With DFT (r2SCAN), we obtain for Mn₃Fe₂Se₆ in No. 5 a calculated band gap of 0.69 eV.
With hybrid DFT (HSE06), we obtain for hexagonal antiperovskite Ba₃SbN in No. 194 a calculated band gap of 1.50 eV.
Calculations on Sr₃PCl₃ in No. 221 with hybrid DFT (HSE06) yield a calculated band gap of 2.44 eV.
Calculations on Bi2Sn3Br6 in R-3m with hybrid DFT (HSE06) yield a calculated band gap of 0.25 eV.
With hybrid DFT (HSE06), we obtain for Cs₂MgSiTe₄ in No. 121 a calculated band gap of 2.24 eV.
Calculations on ScVN₂ in No. 166 with DFT (r2SCAN) yield a calculated band gap of 0.00 eV.
Calculations on KB₂F₇ in No. 29 with an optimally tuned hybrid yield a calculated band gap of 15.06 eV.
In experiments on KLaGeS4 (P21), the band gap is 3.34 eV. Calculations on KLaGeS₄ in No. 4 with hybrid DFT (HSE06) yield a calculated band gap of 3.45 eV.